Calculated properties

PBEsol run on calcite lutetium borate, (0001) in-plane biaxial strain of -2% finished: electron band mass = 0.49 m0
PBEsol run on trigonal HgPbSSe (P3m1, no. 156) finished: electron band mass = 0.21 m0
SevenNet-0 (machine-learned potential) run on Co2AgCu (P-6m2) (remark: without LO-TO splitting) finished: highest phonon wavenumber at q = 0 (without LO–TO splitting) = 249 cm⁻¹
PBEsol run on trigonal Al₂CS (P3m1, no. 156), (112̄0) in-plane biaxial strain of -0.8% finished: cell volume per atom = 15.2 A^3/atom
LDA run on PbO-type iron telluride finished: magnetic moment = 1.15 μB per atom
PET-OMat-S (machine-learned potential) run on rhombohedral InLiNCl (R3m, no. 160) (remark: doubtful: it includes the strain energy of another functional's geometry) finished: formation enthalpy = -0.70 eV per atom
PBEsol run on orthorhombic BiSrO₂I (Cmcm, no. 63), uniaxially strained by -0.5% along [100] finished: cell volume per atom = 22.4 A^3/atom [measured: unstrained BiSrO2I (Cmcm): volume 22.80 Å³/atom (diffraction)]
PBE run on monoclinic PdIrGeSi (Pm, no. 6) finished: DOS near E_F (about ±0.2 eV) = 0.189 states/eV per atom
PBE run on tetragonal Ni₆FeMn (P4/mmm, no. 123), (110) in-plane biaxial strain of +2.4% finished: magnetic moment = 1.27 μB per atom
GFN1-xTB (tight binding) run on monoclinic Si₄Ge₃Sn (Pm, no. 6), +1.5% (100) biaxial strain, out-of-plane dimension fixed finished: E(ε) − E(0) = 5.745 meV atom⁻¹, average in-plane stress (tensile positive) = 2.486 GPa
SevenNet-0 (machine-learned potential) run on orthorhombic NbTaP₂ (Imm2, no. 44), +2.4% (010) biaxial strain, out-of-plane dimension fixed (remark: without LO-TO splitting) finished: highest phonon wavenumber at q = 0 (without LO–TO splitting) = 291 cm⁻¹
PBEsol run on Mn2CoCuSb2 (R3m) finished: DOS near E_F (about ±0.2 eV) = 0.284 states/eV per atom, spin polarization near E_F = 96.90 %, highest spin moment of any atom = 3.718 μB
r2SCAN run on orthorhombic WNb (Cmmm, no. 65) finished: formation enthalpy = -0.04 eV per atom
HSEsol run on In₂TeSe, 2D slab, biaxially strained in plane by +2.25% (remark: doubtful: the step to a band edge, which was taken from another method's bands, may not hold here) finished: calculated bandgap = 1.56 eV
PBE+D4 run on monoclinic copper indium telluride (C2/m, no. 12) finished: calculated bandgap = 0.00 eV [measured: CuInTe2 (chalcopyrite, I-42d): band gap 0.95 eV (298 K)]
PBEsol run on LiCd5O3F5 (R3m), +0.5% biaxial strain in the (0001) plane finished: calculated lowest direct bandgap = 0.852 eV
PBE run on orthorhombic Zr₂PbBaO₆ (Pmm2, no. 25) finished: a-axis lattice constant = 4.213 Å, unit-cell edge length b = 8.419 Å, unit-cell parameter c = 4.256 Å, theoretical density = 6.854 g/cm3, average nearest-neighbor distance ⟨d_NN⟩ = 2.198 Å, shortest O nearest-neighbour distance = 2.020 Å
r2SCAN run on rhombohedral CrNi₅O₈ (R3̄m, no. 166) finished: magnetic moment = 0.91 μB per atom
PET-OMAD-S (machine-learned potential) run on tetragonal Al₃As₂Sb (I4̄m2, no. 119) finished: lowest zone-center optical phonon frequency (negative if imaginary) = 69.46 cm⁻¹
r2SCAN run on tetragonal V₄Sr₃Li₂O₁₃ (I4/mmm, no. 139) finished: magnetic moment = 0.09 μB per atom
PBE run on Nb2CrFeCo8 (P63mc) finished: highest spin moment of any atom = 2.690 μB
r2SCAN run on monoclinic Al₂TaTi (C2/m, no. 12) finished: DOS near E_F (about ±0.4 eV) = 0.569 states/eV per atom
HSE06 run on HfZrSi2O8 (I-4), -1% uniaxial strain along [001] finished: calculated bandgap = 6.21 eV
PBE run on tetragonal Ni₆CoMn (P4/mmm, no. 123) finished: a-axis lattice constant = 3.544 Å, unit-cell parameter c = 7.119 Å, theoretical density = 8.654 g/cm3, average nearest-neighbor distance ⟨d_NN⟩ = 2.487 Å, shortest Ni nearest-neighbour distance = 2.481 Å, longest Ni–X distance (X = first-shell neighbor) = 2.542 Å